Simulation summary

Mg3NBi (Pm-3m)
functional: r2SCAN
lowest q = 0 optical phonon frequency ν$_{opt}$ (minus sign if imaginary): 142.5 1/cm
average κ$_L$ at room temperature: 6.779 W/mK
κ$_l$,avg (300 K, no isotope scattering): 6.911 W/mK

trigonal Na$_2$TeF$_6$ (P$\bar{3}$1m)
functional: SevenNet-l3i5+D3(BJ) (machine-learned potential)
ΔE$_f$: -2.5 eV atom⁻¹

tetragonal TaNbPt$_4$Al$_6$ (I4/mmm)
functional: LDA
density of states within about 0.4 eV of the Fermi energy: 0.342 states/eV per atom

hexagonal LaIr$_3$Pt$_2$ (P6/mmm)
functional: PBEsol
remark: without LO-TO splitting
ω$_{max}$(Γ): 216 1/cm

orthorhombic LaCePt$_2$In$_6$ (Amm2)
functional: LDA
net spin moment: 0.1 μB/atom

rhombohedral Cd$_6$S$_3$Se$_2$Te (R3m)
functional: PBEsol
calculated energy gap: 0.0 eV

triclinic NaAgHgSiSeTe$_3$ (P1)
functional: PET-OMAD-S (machine-learned potential)
remark: without LO-TO splitting
ω$_{max}$(Γ): 400 1/cm

CsNbOBrCl3 (P1), on the lattice of CsVOBrCl3
functional: r2SCAN
average nearest-neighbor distance: 2.370 Å
average distance from the Nb site to the atoms in its nearest-neighbour shell: 1.699 Å

hexagonal Hf$_6$PtAl$_2$ (P$\bar{6}$2m), external pressure of 6 GPa
functional: PBEsol
average volume per atom: 19 A^3/atom

V2Mn3Al (Cmmm), +1.6% uniaxial strain along [100], other dimensions held
functional: r2SCAN+rVV10
remark: doubtful
density of states within about 0.2 eV of the Fermi energy: 0.345 states/eV per atom
spin polarization near the Fermi level: 48.01 %
maximum site-projected spin moment: 3.193 μ_B

triclinic Cu$_2$HgBr$_2$I$_2$ (P1)
functional: TM
directionally averaged hole effective mass (harmonic mean): 0.734 mₑ

tetragonal TiZnIn$_2$ (P4/mmm)
functional: PBEsol
Debye temperature (elastic): 338.9 K

cubic PdCu$_7$ (Fm$\bar{3}$m)
functional: PBEsol
polycrystalline Poisson's ratio ν (Hill average): 0.335
polycrystalline longitudinal sound velocity: 5.166 km s⁻¹
v$_t$ (polycrystal): 2.572 km s⁻¹
Debye temperature (elastic): 377.5 K

tetragonal Ti$_2$MoB$_2$ (P4/mbm)
functional: PET-MAD-S 1.6 (machine-learned potential)
lowest q = 0 optical phonon frequency ν$_{opt}$ (minus sign if imaginary): 185.1 1/cm

rhombohedral BeCd$_2$Zn$_5$Se$_8$ (R3m)
functional: MACE-MPA-0 (machine-learned potential)
lowest q = 0 optical phonon frequency ν$_{opt}$ (minus sign if imaginary): 20.26 1/cm

HfSeH2 (Pmn21), -1% uniaxial strain along [100]
functional: PET-OMAD-S (machine-learned potential)
remark: without LO-TO splitting
ω$_{max}$(Γ): 1422 1/cm

PdIn2SnBi (P3m1)
functional: PET-OMat-S (machine-learned potential)
remark: without LO-TO splitting
ω$_{max}$(Γ): 143 1/cm

LiNiO2 (P21/c)
functional: HSE06
maximum site-projected spin moment: 0.875 μ_B

Al2Si2O7 (C2/m)
functional: HSE06
calculated energy gap: 7.4 eV

cubic TiPtCuAl (F$\bar{4}$3m)
functional: MACE-MPA-0 (machine-learned potential)
lowest q = 0 optical phonon frequency ν$_{opt}$ (minus sign if imaginary): 88.19 1/cm

monoclinic Sr$_2$SnO$_2$SeS (Cm), biaxially strained by -1% in the (100) plane
functional: PBEsol
low-frequency dielectric constant: 17

2H-WSe$_2$ (P6$_3$/mmc)
functional: GFN1-xTB (tight binding)
average volume per atom: 19 A^3/atom
measured: volume = 20.26 Å³/atom (diffraction)

tetragonal Ca$_2$AgIn (P4/mmm)
functional: LDA
density of states within about 0.2 eV of the Fermi energy: 0.638 states/eV per atom

hexagonal MoRhNi (P6$_3$/mmc)
functional: WC
net spin moment: 0.2 μB/atom

cubic AlNbO$_4$ (F$\bar{4}$3m)
functional: r2SCAN
remark: without LO-TO splitting
ω$_{max}$(Γ): 1043 1/cm

orthorhombic HfZrCo$_2$Zn (Imm2)
functional: r2SCAN
average volume per atom: 15 A^3/atom

orthorhombic CaYAuTe$_3$ (Cmcm)
functional: BEEF-vdW
directionally averaged hole effective mass (harmonic mean): 0.302 mₑ

monoclinic HfTiSe$_2$Te$_2$ (Pm)
functional: r2SCAN+rVV10
average volume per atom: 26 A^3/atom

rhombohedral Ti$_2$SiN (R3m)
functional: r2SCAN
average volume per atom: 12 A^3/atom

hexagonal La$_3$Rh$_2$In$_3$ (P$\bar{6}$2m)
functional: PBEsol
C$_{33}$: 93.64 GPa
C$_{44}$: 36.78 GPa
polycrystalline Poisson's ratio ν (Hill average): 0.340
polycrystalline longitudinal sound velocity: 3.693 km s⁻¹
v$_t$ (polycrystal): 1.820 km s⁻¹
Debye temperature (elastic): 208.9 K

hexagonal SrPdP (P6$_3$/mmc)
functional: PBEsol
polycrystalline Poisson's ratio ν (Hill average): 0.316
polycrystalline longitudinal sound velocity: 4.715 km s⁻¹
v$_t$ (polycrystal): 2.445 km s⁻¹
Debye temperature (elastic): 293.4 K

orthorhombic TaMoIr$_2$ (Cmmm)
functional: PBEsol
ΔE$_f$: -0.5 eV atom⁻¹